Computed values

[PET-OMat-S (machine-learned potential)] YCu4Si2 in I4/mmm: E_form = -0.19 eV/atom
[rMS-RPBEl] RhAuCuZn in Pmmm: cell volume per atom = 13.9 A^3/atom
[HSE06] MgTi3C in Pm-3m (remark: doubtful: it includes the strain energy of another functional's geometry): E_form = -0.40 eV/atom
[r2SCAN+D3(BJ)+SOC] NbNS in Immm: average DOS within approximately ±0.2 eV of the Fermi level = 0.248 states/eV per atom
[HSE06] Hf2AlN in Immm: softest optical mode frequency at q = 0 (negative if unstable) = 119.3 cm-1
[HSE06] zeta′-Au5Sn, +0.75% strain applied along the [0001] axis: softest optical mode frequency at q = 0 (negative if unstable) = 36.85 cm-1
[rev-vdW-DF2] NbPd in Pmma: average DOS within approximately ±0.2 eV of the Fermi level = 0.956 states/eV per atom, Fermi-surface average of vF = 3.751 10⁵ m/s
[LAK] TaRu3 in P6_3/mmc (remark: doubtful: it includes the strain energy of another functional's geometry): E_form = -0.17 eV/atom
[HSE06+D3(BJ)] V3S2 in I4/mmm, external pressure of 1.5 GPa: theoretical E_gap = 0.00 eV
[r2SCAN+SOC] Ga2Al2As2PSb in P2: theoretical min. direct gap = 0.732 eV
[HSE06] Hg2Zn2STe3 in Pm: theoretical E_gap = 0.28 eV
[GGA-PBEsol] BaAu2SnO2Se2 in C2 (remark: without LO-TO splitting): highest-frequency Γ mode without LO–TO splitting = 565 cm-1
[GGA-PBEsol] Mg3BN3 in P4/mmm, under biaxial strain of +3% in the (001) plane: cell volume per atom = 11.2 A^3/atom; vs expt.: unstrained Mg3BN3 (P63/mmc): volume = 12.46 Å³/atom (diffraction)
[HSE06+D3(BJ)] SrCa3P2 in R-3m: polycrystalline shear wave velocity = 2.386 km s⁻¹, elastic Debye temperature θD = 243.0 K
[r2SCAN-L] Cu2STe in P-4m2: cell volume per atom = 21.0 A^3/atom
[PET-OMAD-S (machine-learned potential)] SiS2 in P3_221, external pressure of 3 GPa (remark: without LO-TO splitting): highest-frequency Γ mode without LO–TO splitting = 554 cm-1; vs expt.: SiS2 (bulk chain structure of edge-sharing tetrahedra, Ibam) at ambient pressure: highest zone-centre phonon = 630 cm⁻¹ (Raman)
[optB86b-vdW] TeSe2 in C2/m, -1% strain applied along the [001] axis (remark: doubtful: it relaxed to a cell whose proportions differ from the given one's by over 8%): softest optical mode frequency at q = 0 (negative if unstable) = -69.02 cm-1
[LDA] SnGe in Cmc21: E_form = 0.34 eV/atom
[r²SCAN] BeMg3Se4 in R3m: E_form = -1.26 eV/atom
[GGA-PBEsol] Cr7Ge in Pm-3, under biaxial strain of -0.5% in the (001) plane: average DOS within approximately ±0.2 eV of the Fermi level = 0.902 states/eV per atom, strain energy = 0.994 meV per atom, ⟨σ∥⟩ (tension positive) = -2.813 GPa
[HSE06] Cd4SnTe5 in I4/mmm: cell volume per atom = 28.7 A^3/atom
[r²SCAN] Pt2Al in Fm-3m, in the Au2Al lattice: average DOS within approximately ±0.2 eV of the Fermi level = 0.314 states/eV per atom, Fermi-surface average of vF = 9.685 10⁵ m/s
[PET-OMAD-S (machine-learned potential)] Ba2IrCu in R3m, under biaxial strain of -0.75% in the (0001) plane: softest optical mode frequency at q = 0 (negative if unstable) = 52.90 cm-1
[GAM] Ca2SiTe4 in I-42m (remark: doubtful: the cell is unstable against strain in DFT): C44 = 3.75 GPa, Hill-averaged Poisson ratio = 0.406, longitudinal wave velocity of the polycrystalline aggregate = 2.418 km s⁻¹, polycrystalline shear wave velocity = 0.961 km s⁻¹, elastic Debye temperature θD = 91.41 K